| Compound | Symmetry | Case | Theory | Remark | Average volume per atom [Å^3/atom] | measured |
|---|---|---|---|---|---|---|
| Rh3Ni2 | R-3m | - | DFT (PBEsol) | - | 12.5 | - |
| Cu2Ag6In | Immm | - | SevenNet-l3i5 (machine-learned potential) | - | 17.2 | - |
| Hf4CdGaN2 | P-6m2 | - | PET-OMat-S (machine-learned potential) | - | 16.3 | - |
| PbGe2Cl6 | C2/m | - | SevenNet-l3i5 (machine-learned potential) | doubtful: it relaxed to a cell whose proportions differ from the given one's by over 8% | 39.9 | - |
| Co6PtNi2 | P-3m1 | - | HISS | doubtful | 13.0 | - |
| MgLu2SiO6 | R-3 | - | MACE-MPA-0 (machine-learned potential) | - | 10.5 | - |
| CH3SiNO | Pnma | - | r2SCAN+D3(BJ) | - | 12.2 | - |
| TaFeIrNi | Pmmm | - | DFT-LDA | - | 12.6 | - |
| Sc4SbS2 | Cmcm | -4.5% (001) biaxial strain | PET-OMAD-S (machine-learned potential) | - | 18.9 | - |
| MgLuPd4In2 | R-3m | under uniaxial strain of +1.5% in the [0001] direction | r2SCAN meta-GGA | - | 17.7 | - |
| LiBiO2 | P21/m | - | DFT-LDA | - | 14.1 | LiBiO2 (Ibam): volume = 14.51 Å³/atom (diffraction) |
| Mg3Hg3S4Se2 | P3m1 | - | DFT (PBEsol) | - | 25.2 | - |